Calculated properties

formula, space group, case, experiment, method, remark, result
barium hexafluorostannate, "R-3, no. 148", -, -, PBE, -, electron effective mass m* 0.64 mₑ
Al4NiCoRu2, "R-3m, no. 166", -, -, PET-OMat-S (machine-learned potential), -, "elastic stiffness constant C44 100.9 GPa; polycrystalline Poisson's ratio ν (Hill average) 0.256; speed of sound (longitudinal, polycrystalline) 6.851 km/s; speed of sound (shear waves, polycrystal) 3.923 km/s; Debye temperature from elastic constants 556.4 K"
t-hafnium(IV) oxide, -, -, HfO2 (P21/c): volume = 11.53 Å³/atom (diffraction), r2SCAN, -, volume per atom 11 A^3/atom
VMgNaO4, "Cmcm, no. 63", [001] axis strained uniaxially by +2%, -, PBEsol, -, volume per atom 12 A^3/atom
Al4Cu2CoIr, "Cmm2, no. 35", [010] axis strained uniaxially by +2.25%, -, PBE, -, first-shell Co bond distance (max.) 3.099 Å; average strain perpendicular to the loading direction -0.474 %
FeZn2Si, "Fm-3m, no. 225", -, -, PBE, not the ground state, volumetric mass density 6.412 g/cc; mean nearest-neighbour (NN) spacing 2.623 Å; lattice constant a 6.059 Å; average Zn-site bond length (8 nearest neighbors) 2.623 Å
ordered Ga0.75Al0.25N, "P3m1, no. 156", -, "Ga0.75Al0.25N (alloy): optical gap = 4.2 eV (film, nanostructure, 10 K, approximate absorption edge, waveguide layer in GaN quantum dot heterostructure, photoluminescence excitation)", rSCAN, -, calculated bandgap 2.7 eV
tantalum(IV) telluride, "P63/mmc, no. 194", -, -, PBE+D3(BJ), -, lowest zone-center optical phonon frequency (negative if imaginary) 28.70 cm^-1
Ti4CN3, Pm-3m, -, -, RPBE, -, E_f -1.4 eV/atom
cubic double perovskite MoZnSr2O6, -, +2.25% isotropic strain within the (110) plane, -, PBE0@PBE, -, calculated minimum direct band gap 4.805 eV
AlGaInAs3, "Imm2, no. 44", +1.5% isotropic strain within the (100) plane, -, PBE, doubtful: the gap is so narrow that the bands may be crossed or inverted, calculated minimum direct band gap 0.051 eV
lanthanum scandium oxide, "C2/m, no. 12", under an applied pressure of 12 GPa, -, WC, doubtful, mh* (harmonic average over directions) 2.362 mₑ